First-principles data

Formula; Space group; Case; Theory; Remark; Result; measured
Cu2Al2Se3Te; C2; uniaxially strained by -0.8% along [100]; PET-OMAD-S (machine-learned potential); -; volume 22.6 Å³/atom; -
ordered MoSe0.5Te1.5; P3m1; ε_biax = +1.2% in the (0001) plane; rev-vdW-DF2; -; electron effective mass 0.79 m_e; -
PbCdI4; P3m1; ε_biax = +1.2% in the (0001) plane; PBE+D3(BJ); -; "lattice constant a 4.423 Å; lattice constant c 13.81 Å; density 5.872 g/cm³; mean distance to the nearest neighbour 3.131 Å; shortest distance from Pb to its first shell of neighbours 3.222 Å; longest distance from Pb to its first shell of neighbours 3.222 Å"; -
CdTe; -; -; PET-OMAD-S (machine-learned potential); -; volume 34.3 Å³/atom; volume = 34.01 Å³/atom (diffraction)
KTlIn2C2; P-6m2; -; DFT (PBE); without LO-TO splitting; highest zone-center phonon 477 cm-1; -
NbS2; -; free-standing 2D crystal; WC; -; density of states within about 0.2 eV of the Fermi level 0.929 states/eV per atom; -
AgInPt3O8; R3m; -; DFT (PBE); -; computed band gap 0.77 eV; -
HfWCo; Fmmm; ε_biax = -0.75% in the (100) plane; DFT (PBE); -; density of states within about 0.2 eV of the Fermi level 0.810 states/eV per atom; -
GeTe; -; free-standing 2D crystal; HSE06@PBE; -; ionization potential 4.39 eV; -
KLaZr2O6; I-42m; at p = 3 GPa; DFT-LDA; -; computed smallest direct gap 3.893 eV; -
CaF2-type NiSi2; -; -; DFT (PBEsol); -; volume 13.0 Å³/atom; volume = 13.17 Å³/atom (diffraction)
Se; P3_121; ε_biax = -1.5% in the (0001) plane; PBE+D3(BJ); -; "energy relative to the unstrained cell 1.256 meV/atom; mean in-plane stress, positive in tension -0.513 GPa"; -